Computed values

monoclinic NbSiC2 (space group Pm), Ta substitutional on Nb (Ta_Nb) (site 1 of 5), dopant: Ta, 20% by DFT (LDA) => density of states N(E) averaged over approximately EF ± 0.4 eV 0.325 states/eV per atom
MnS2 (space group P-1), sheet, 2 layers by DFT (LDA) => VBM depth below vacuum 5.68 eV
rhombohedral InGaS2 (space group R3m), atomically thin sheet, 2 layers thick by PET-OMAD-S+D3(BJ) (machine-learned potential) => cleavage energy 0.45 J m⁻²
monoclinic Ge3Sn3Si2 (space group Cm) by SevenNet-l3i5 (machine-learned potential) => bulk modulus 59 GPa
arsenic triselenide (As2Se3), atomically thin sheet by DFT-PBE => CBM depth below vacuum 3.51 eV
hexagonal Ge3Si3N8 (space group P-6), Bi substitutional on Ge (Bi_Ge), 1 out of 6 by DFT-PBEsol => substitutional energy 5.09 eV
SnGeS2, atomically thin sheet by DFT-HSE06 => computed band gap 2.32 eV
monoclinic MoAl5 (space group C2/c) by DFT-PBE => density of states N(E) averaged over approximately EF ± 0.4 eV 0.254 states/eV per atom
orthorhombic cesium triiodide (CsI3) (space group Pnma), (010) surface plane, 13.6-Å-thick slab by PBE0@PBE => computed minimum direct band gap 3.459 eV [experiment: bulk CsI3 (Pnma): band gap 1.79 eV (single crystal)]
rhombohedral Sn3SeS5 (space group R3) by PBE+D3(BJ) => computed band gap 1.05 eV
ScAl2InO6 (space group R3), neutral Al vacancy (site 1 of 2), 40-atom cell, from the pure elements by MACE-MPA-0 (machine-learned potential) => E_form 11.11 eV
tetragonal ZrSnTe (space group P4/nmm), neutral Sn vacancy (V_Sn), pure-element reservoirs, 24-atom supercell by SevenNet-0 (machine-learned potential) => E_form 0.44 eV
In2AlAs3 (space group P3m1), (11-20) surface, 8.5 Å film by PBE+D3(BJ) => VBM depth below vacuum 4.97 eV
ZrTiHf2C2N2 (space group P4/mmm), neutral C vacancy, 32-atom cell, from the pure elements by PET-MAD-S 1.6 (machine-learned potential) => E_form 1.81 eV
laitakarite (Bi4Se3) (space group R-3m), neutral Se vacancy (6-fold site), 28-atom cell, Se-rich by PBE+D3(BJ) => E_form 2.21 eV
palladium monogermanide (PdGe), (001)-oriented slab, with a thickness of about 10 Å by DFT-PBE => lattice constant a 3.583 Å, length of lattice vector b 5.849 Å, average nearest-neighbor distance ⟨dNN⟩ 2.518 Å, out-of-plane distance between the outermost atoms 8.418 Å
hafnium disilicide (HfSi2), (110)-oriented slab, thickness ≈ 11 Å, Ti substituted for the outermost Hf by DFT-PBE => average nearest-neighbor distance ⟨dNN⟩ 2.509 Å, out-of-plane distance between the outermost atoms 9.211 Å, separation between a replacement atom and the closest atom in the rest of the thin film 2.499 Å
Pb2SnSe2Te (space group Imm2) by PET-MAD-S 1.6 (machine-learned potential) => min. optical phonon freq. at Γ (imag. as negative) -85.74 1/cm
trigonal InAl3P4 (space group P3m1), neutral interstitial P (P_i), 32-atom supercell by DFT-PBE (remark: doubtful) => net μ_spin per cell 0.114 Bohr magnetons, largest local spin magnetic moment μ_spin 0.016 Bohr magnetons
orthorhombic antimony trisulfide (Sb2S3) (space group Pnma), atomically thin sheet, 1-layer slab by DFT (LDA) => computed band gap 1.05 eV [experiment: bulk Sb2S3 (Pnma): band gap 1.7 eV (0 K)]
rocksalt hafnium nitride (space group Fm-3m) by DFT (LDA) => bulk modulus 310 GPa [experiment: bulk modulus 306 GPa (rock salt, from single-crystal elastic constants)]
Ga2TeS, atomically thin sheet by DFT (LDA) (remark: doubtful) => CBM depth below vacuum 3.95 eV
orthorhombic TlGaAlP3 (010) (space group Imm2), 4.0-Å-thick slab by HSE06@PBE => CBM depth below vacuum 3.62 eV
monoclinic Pt3Se4Te2 (100) (space group C2/m), 10.1-Å-thick slab by MACE-MPA-0 (machine-learned potential) => E_surf 0.60 J m⁻²